{"formula": "Ba2SrHfTi2O9", "sg": "P3m1, trigonal", "xc": "WC", "cell volume per atom [A^3/atom]": 12.9}
{"formula": "iron trigallide", "sg": "P4_2/mnm, tetragonal", "lab value": "volume = 16.12 Å³/atom (diffraction)", "xc": "DFT-PBE", "cell volume per atom [A^3/atom]": 16.2}
{"formula": "PtAu", "sg": "P-6m2", "xc": "EAM (force field)", "cell volume per atom [A^3/atom]": 17.1}
{"formula": "white tin (tin)", "lab value": "volume = 27.05 Å³/atom (diffraction)", "xc": "CHGNet 0.3.0 (machine-learned potential)", "cell volume per atom [A^3/atom]": 30.1}
{"formula": "Cd2SeTe", "sg": "P3m1, trigonal", "xc": "DFT-r2SCAN", "cell volume per atom [A^3/atom]": 32.0}
{"formula": "TaZrCN", "sg": "P3m1, trigonal", "xc": "DFT-PBEsol", "cell volume per atom [A^3/atom]": 11.7}
{"formula": "YInScAlN4", "sg": "Cm", "xc": "SevenNet-0 (machine-learned potential)", "cell volume per atom [A^3/atom]": 14.9}
{"formula": "columbite titanium dioxide", "lab value": "TiO2 (P42/mnm): volume = 10.41 Å³/atom (diffraction)", "xc": "SevenNet-l3i5 (machine-learned potential)", "cell volume per atom [A^3/atom]": 10.5}
{"formula": "TiCu2", "sg": "Cmcm, orthorhombic", "xc": "EAM (force field)", "remark": "doubtful: it relaxed to a cell whose proportions differ from the given one's by over 8%", "cell volume per atom [A^3/atom]": 13.9}
{"formula": "GeSi2N4", "sg": "I-42d, tetragonal", "xc": "DFT (LDA)", "cell volume per atom [A^3/atom]": 9.9}
{"formula": "Ni3Cd2Sn2", "sg": "C2/m, monoclinic", "xc": "PET-OMat-S (machine-learned potential)", "cell volume per atom [A^3/atom]": 18.3}
{"formula": "AlInGa2SbAs3", "sg": "Pm", "xc": "DFT-PBEsol", "cell volume per atom [A^3/atom]": 25.5}